With PBE+D3, we obtain for monoclinic C₂GeSi (C2/m) (under an applied pressure of 6 GPa) a volume of 10.8 Å³/atom.
Calculations on tetragonal Cu₃In₄ (I4/mmm) (+3% equibiaxial strain in (100)) with GGA-PBEsol yield a volume of 19.3 Å³/atom.
Calculations on CoAl2 (P-3m1) (at 2 GPa) with MACE-MPA-0 (machine-learned potential) yield a volume of 13.3 Å³/atom.
Calculations on orthorhombic Ga₃PAsSb (Imm2) with PET-MAD-S 1.6 (machine-learned potential) yield a volume of 23.8 Å³/atom.
With optB88-vdW, we obtain for trigonal HfSnS₂Se₂ (P3m1) (under an applied pressure of 4 GPa) a volume of 22.8 Å³/atom.
Calculations on spinel Lu₂CdSe₄ with GGA-PBEsol yield a volume of 26.8 Å³/atom.
With PET-MAD-S 1.6 (machine-learned potential), we obtain for CuAu-ordered InGaSb₂ a volume of 31.9 Å³/atom.
Calculations on monoclinic Sn₃SiO₈ (C2/m) with GGA-PBEsol yield a volume of 11.0 Å³/atom.
With DFT-LDA, we obtain for orthorhombic SnPbSi₄Ge₆ (C222) a volume of 23.6 Å³/atom.
As measured, CrN (Fm-3m) has a volume of 8.92 Å³/atom (diffraction). With GGA-PBE, we obtain for rock-salt CrN (Fm-3m) (remark: not the ground state; doubtful) a volume of 8.9 Å³/atom.
Calculations on monoclinic Ga₃AlO₆ (Cm) (under an applied pressure of 5 GPa) with GFN1-xTB (tight binding) yield a volume of 10.6 Å³/atom.
Calculations on tetragonal Rb₂NaBiCl₆ (P4/mmm) (+2% equibiaxial strain in (001)) with GGA-PBE yield a volume of 35.0 Å³/atom.
Calculations on trigonal CdZnO₂ (P3m1) (-0.75% equibiaxial strain in (0001)) with PET-OMAD-S (machine-learned potential) yield a volume of 13.7 Å³/atom.
With MACE-MPA-0 (machine-learned potential), we obtain for trigonal Ge₃P₄ (P31c) a volume of 22.2 Å³/atom.
Calculations on GeBi2Sb2Te7 (P3m1) (+1% biaxial strain in the (0001) plane) with rev-vdW-DF2 yield a volume of 32.8 Å³/atom.
Calculations on rhombohedral Hg₄ZnSe₅ (R3m) with BLYP yield a volume of 30.1 Å³/atom.
Calculations on D022 NbAl3 (I4/mmm) with PET-MAD-S 1.6 (machine-learned potential) yield a volume of 15.8 Å³/atom.
Calculations on Ti4VCN4 (R3m) with MACE-MPA-0 (machine-learned potential) yield a volume of 9.5 Å³/atom.
Measurements on GeSe (Pnma) find a volume of 22.91 Å³/atom (diffraction). With r²SCAN, we obtain for rock-salt GeSe (Fm-3m) a volume of 22.0 Å³/atom.
Experiment gives unstrained WO3 (P6/mmm) a volume of 14.99 Å³/atom (diffraction). With PET-OMAD-S (machine-learned potential), we obtain for hexagonal WO₃ (P6/mmm) (+1% uniaxial deformation along [11̄00]) a volume of 15.2 Å³/atom.
Calculations on monoclinic MgZrTa₂O₈ (Cm) (+1% equibiaxial strain in (001)) with GGA-PBE yield a volume of 13.2 Å³/atom.
Measurements on unstrained Sr2PdO3 (Immm) find a volume of 15.10 Å³/atom (diffraction). With r²SCAN, we obtain for orthorhombic Sr₂PdO₃ (Immm) (-1.5% equibiaxial strain in (100)) a volume of 14.9 Å³/atom.
Calculations on monoclinic HfSi₃C₄ (Pm) (under an applied pressure of 3 GPa) with GGA-PBEsol yield a volume of 12.3 Å³/atom.
Calculations on monoclinic W₂MoGeSi₅ (Cm) (-3% uniaxial deformation along [010]) with SevenNet-l3i5 (machine-learned potential) yield a volume of 13.8 Å³/atom.